| crystal | symmetry | case | method | remark | result | experiment |
|---|---|---|---|---|---|---|
| HfN2Nb | P-3m1 | - | PBEsol | doubtful | DOS within ~0.2 eV of E_F 0.282 states/eV per atom | - |
| FeB | Pnma | -1.5% biaxial strain in the (001) plane | PBEsol | - | DOS within ~0.2 eV of E_F 0.790 states/eV per atom; spin polarization around the Fermi energy -77.84 %; maximum local spin moment 1.141 Bohr magnetons; strain-induced change in total energy 6.027 meV/atom; mean biaxial stress (tension positive) -8.313 GPa | unstrained FeB (Pnma): ordered moment 1.1 μB (for Fe, 4 K, magnetisation) |
| NbSSe | - | 2D sheet | r2SCAN | - | DOS within ~0.2 eV of E_F 0.876 states/eV per atom | - |
| hcp Re | P63/mmc | - | r2SCAN | - | DOS within ~0.2 eV of E_F 0.802 states/eV per atom; average electron speed at the Fermi level 5.713 10⁵ m/s; T_m 2777 K | melting point 3453 K (approximate) |
| CoNiSi4 | P4/mmm | +1% uniaxial strain along [001] | PBE | - | DOS within ~0.2 eV of E_F 0.204 states/eV per atom; strain-induced change in total energy 0.295 meV/atom; axial stress under uniaxial loading (tensile positive) 1.089 GPa | - |
| As2Pd | I4/mmm | - | PBE+D3(BJ) | - | DOS within ~0.2 eV of E_F 0.410 states/eV per atom; average electron speed at the Fermi level 7.920 10⁵ m/s | - |
| Al2Cu | I4/mmm | under uniaxial strain of +2% in the [100] direction | PW91 | - | DOS within ~0.2 eV of E_F 0.370 states/eV per atom | - |
| FeIn2O6Ru | R3 | - | PBEsol | doubtful: the average over energy may be far from the value at the Fermi level itself, and can even change the other way | DOS within ~0.2 eV of E_F 0.740 states/eV per atom; spin polarization around the Fermi energy 7.94 % | - |
| GePb2 | P-3m1 | - | PBE | - | DOS within ~0.2 eV of E_F 0.237 states/eV per atom | - |
| Ti2NbCo2Al3 | Pmm2 | -1.2% uniaxial strain along [100] | PBE | - | DOS within ~0.2 eV of E_F 0.882 states/eV per atom; spin polarization around the Fermi energy 13.24 %; maximum local spin moment 0.674 Bohr magnetons; strain-induced change in total energy 0.871 meV/atom; axial stress under uniaxial loading (tensile positive) -1.324 GPa | - |
| MoSiC2 | P3m1 | +2.4% biaxial strain in the (0001) plane | PBEsol | - | DOS within ~0.2 eV of E_F 0.319 states/eV per atom; average electron speed at the Fermi level 3.301 10⁵ m/s | - |
| Ge2S3Se | P3m1 | - | r²SCAN+rVV10 | - | DOS within ~0.2 eV of E_F 0.102 states/eV per atom | - |
| AgIn | P4/mmm | +0.5% biaxial strain in the (100) plane | LDA | - | DOS within ~0.2 eV of E_F 0.332 states/eV per atom; average electron speed at the Fermi level 11.86 10⁵ m/s | - |
| D022 ZrAl3 | I4/mmm | on the lattice of ZrGa3 | PBE | - | DOS within ~0.2 eV of E_F 0.318 states/eV per atom | - |
| Ge3Ni5 | Cmmm | - | PBE | - | DOS within ~0.2 eV of E_F 0.523 states/eV per atom | - |
| A15 IrV3 | - | - | LDA | - | DOS within ~0.2 eV of E_F 0.687 states/eV per atom | - |
| PbPt6Sb | P4/mmm | - | r2SCAN | doubtful | DOS within ~0.2 eV of E_F 0.453 states/eV per atom | - |
| As2Cl2VZr | - | 2D sheet | revPBE | - | DOS within ~0.2 eV of E_F 0.667 states/eV per atom | - |
| layered LiO2Ti | R-3m | - | r2SCAN | - | DOS within ~0.2 eV of E_F 0.401 states/eV per atom; average electron speed at the Fermi level 3.808 10⁵ m/s | - |
| HfNbS4 | - | 2D sheet, +2.4% uniaxial strain along the shortest lattice vector | PBEsol | - | DOS within ~0.2 eV of E_F 0.395 states/eV per atom; strain-induced change in total energy 4.899 meV/atom; σ_2D (uniaxial, tensile positive) 1.997 N/m | - |
| FeW3 | R-3m | - | revPBE | - | DOS within ~0.2 eV of E_F 0.761 states/eV per atom; average electron speed at the Fermi level 4.578 10⁵ m/s; spin polarization around the Fermi energy 30.93 %; maximum local spin moment 2.180 Bohr magnetons | - |
| L12 MnPt3 | Pm-3m | at 3 GPa | LDA | - | DOS within ~0.2 eV of E_F 0.901 states/eV per atom; average electron speed at the Fermi level 3.783 10⁵ m/s; spin polarization around the Fermi energy 39.47 %; maximum local spin moment 3.423 Bohr magnetons | MnPt3 (Pm-3m) at ambient pressure: ordered moment 3.6 μB (for Mn) |
| C5Nb2Ta2Ti | Cm | (010) in-plane biaxial strain of -1.2% | LDA | - | DOS within ~0.2 eV of E_F 0.314 states/eV per atom | - |
| In2Li3 | P-3m1 | at the lattice parameters of Au3In2 | vdW-DF-cx | doubtful | DOS within ~0.2 eV of E_F 0.324 states/eV per atom | - |